Computed values

WC run on NbRhCo4 (space group F-43m) finished: magnetic moment per atom = 0.9 μ_B/atom
r2SCAN+D4 run on delafossite CuAlO2 (space group R-3m), +1.6% uniaxial strain along [11-20] finished: ε(0) = 9 [measured: unstrained CuAlO2 (R-3m): static permittivity = 5.5 (single crystal, along c, polarized infrared reflectance)]
HSE06 run on Zn3N2 (zinc nitride) (space group P-3m1) (remark: doubtful) finished: calculated bandgap energy = 0.6 eV [measured: Zn3N2 (Ia-3): optical gap = 1.28 eV (film, optical transmission)]
HSEsol run on Sc-Mn-Fe-Au compound Sc2MnFeAu8 (space group I4/mmm) finished: calculated bandgap energy = 0.0 eV
PBEsol run on Ga2AlAs3 (gallium aluminum arsenide) (space group I-4m2) (remark: without LO-TO splitting) finished: highest Γ-point phonon frequency = 373 cm-1
PET-OMat-S+D3(BJ) (machine-learned potential) run on In3GaB2As6 (space group P3m1) finished: volume per atom = 22 Å^3/atom
GLLB-SC run on MgCN2 (space group R-3m) finished: calculated direct gap Eg,dir = 7.228 eV
rVV10 run on Hf2SiPTe2 (space group P-4m2) finished: volume per atom = 23 Å^3/atom